Calculations on a (10-3)-oriented Ti4Sn surface (space group P21/m, monoclinic) with r²SCAN yield a surface energy σ of 1.63 J/m2.

With r²SCAN, we obtain for Nb2Fe3Co (space group P63/mmc, hexagonal) a V/N of 13.6 Å³/atom.

With r²SCAN, we obtain for YZr4N4 (space group C2/m, monoclinic) a bulk modulus K of 199 GPa.

Calculations on Sc7In3N2 (space group I4/mmm, tetragonal) with r²SCAN yield a theoretical density of 4.89 g/cc, an energy relative to competing phases of 62 meV/atom, a crystal binding energy relative to isolated atoms of 4.84 eV atom⁻¹ and a N(E_F) of 0.18 per eV per atom.

With diffusion Monte Carlo on cohesion (with LDA's fixed nodes), we obtain for antifluorite Rb2O (space group Fm-3m) a DMC atomization energy per atom of 2.549 eV atom⁻¹. In experiments on it, the cohesive energy is 743 kJ/mol (atomization energy of the solid, per formula unit).

Calculations on CuHg2AlS4 (space group I-4, tetragonal) with r²SCAN yield a bulk modulus K of 71 GPa.

Calculations on sigma-Ni2P2O7 with r2SCAN+U (remark: not an altermagnet) yield a current spin polarization P (maximized over direction) of 0.00 %, a maximum altermagnetic splitting ΔE_max of 0.00 eV and an average altermagnetic spin splitting of 0.000 eV.

Calculations on filled skutterudite Co4SnSb12 with PBEsol+DMFT at 600 K with a fixed double counting yield a magnetic-ion character at the poorer band edge in DMFT, set to 0 if gapless or if a wide band determines the gap of 0.00 %.

With r²SCAN, we obtain for BeWO4 (space group P2/c) a G of 50 GPa and a Young's modulus of 119 GPa.

Calculations on Na2CdCl4 (space group Pbam, orthorhombic) with HSE06 yield a calculated minimum direct energy gap of 5.18 eV and a calculated band gap in the presence of spin-orbit coupling of 5.14 eV.

Calculations on Fe5Co6Al (space group Immm, orthorhombic) with r²SCAN yield a formation enthalpy of -0.28 eV atom⁻¹.

Calculations on BaSrF4 (space group I41/amd, tetragonal) with r²SCAN yield a magnetization M of 0.00 μ_B/atom.

With r²SCAN, we obtain for In3CrO6 (space group Ia-3, cubic) a V/N of 12.3 Å³/atom.

Calculations on a (321)-oriented Mo3Ir surface (space group Pm-3n, cubic) with r²SCAN yield a surface energy σ of 3.00 J/m2.

Calculations on LaGdO2 (space group R-3m) with r²SCAN yield a site magnetic moment (max.) of 6.86 μB, a saturation magnetization of 0.00 T, an unsigned degree of spin polarisation at E_F of 0.00 % and a lowest energy among non-FM spin configurations, referenced to FM of -8 meV per magnetic atom.

With HSE06, we obtain for K2HgGeTe4 (space group I-42m) a calculated band gap of 0.91 eV.

Calculations on the (131) surface of Ni2RhP (space group Cmcm) (no spin) with r²SCAN yield a surface energy σ of 1.96 J/m2.

With r²SCAN, we obtain for CaSb4Te7 (space group P-3m1, trigonal) a theoretical density of 5.77 g/cc, an energy relative to competing phases of 19 meV/atom and a crystal binding energy relative to isolated atoms of 2.75 eV atom⁻¹.

With AMSET (on r2SCAN's bands), we obtain for BiSiTe3 (space group P-31m, trigonal) an electron mobility in the cell of 356.1 cm² V⁻¹ s⁻¹ and a μ_h in the photovoltaic cell of 74.4 cm² V⁻¹ s⁻¹.

Calculations on PdCrO4 (space group Cmmm) with r²SCAN yield a formation enthalpy of -1.30 eV atom⁻¹.

Calculations on CaLa2SnO6 (space group R-3, rhombohedral) with HSE06 yield a formation enthalpy of -2.90 eV atom⁻¹.

Calculations on LiMn4N4 (space group I4/m, tetragonal) with r²SCAN yield a formation enthalpy of -0.51 eV atom⁻¹.

Calculations on KAu4Sn6 (space group Fddd, orthorhombic) with r²SCAN yield a V/N of 24.7 Å³/atom. When KAu4Sn6 (Fddd) is measured, the volume is 23.98 Å³/atom (293 K, diffraction).

Calculations on NaLi2AsO4 (space group Pmn21, orthorhombic) with r²SCAN yield a bulk modulus K of 62 GPa.

Calculations on Al2AsP (space group I-42d, tetragonal) with AFQMC on cohesion (against r2SCAN+rVV10) yield an auxiliary-field quantum Monte Carlo correction to the cohesive energy of -0.09 eV atom⁻¹.

With r2SCAN+U, we obtain for CuNbO3F (space group P-1, triclinic) a spin-spiral stabilization energy relative to the most stable collinear configuration of 0.0 meV per magnetic atom, a deviation from collinearity of the nearest mutually rotated spins in the spin spiral of 0.00 degrees and a spin-spiral rotation angle per unit length of 0 ° per nm.

Calculations on Ba3SiO5 (space group I4/mcm, tetragonal) with HSE06 yield a calculated minimum direct energy gap of 5.00 eV.

With r²SCAN, we obtain for MnFeCo2 (space group Fm-3m) a formation enthalpy of -0.20 eV atom⁻¹.

Calculations on Ca5Co3Si4O16 (space group P-1) with r2SCAN+U yield a formation enthalpy of -2.93 eV atom⁻¹.

With r2SCAN+rVV10, we obtain for V3AsTe3 (space group P63/m, hexagonal) (no spin) a theoretical density of 6.73 g/cc, a crystal binding energy relative to isolated atoms of 4.06 eV atom⁻¹ and a N(E_F) of 0.694 per eV per atom.

With the RPA on formation and cohesion (on r2SCAN's orbitals), we obtain for Heusler Fe2TiGa (remark: from hcp Ti) a formation energy E_f at the RPA level of -0.287 eV atom⁻¹.

Calculations on HgCdSeS (space group R3m, rhombohedral) with r2SCAN+rVV10 yield a magnetization M of 0.00 μ_B/atom.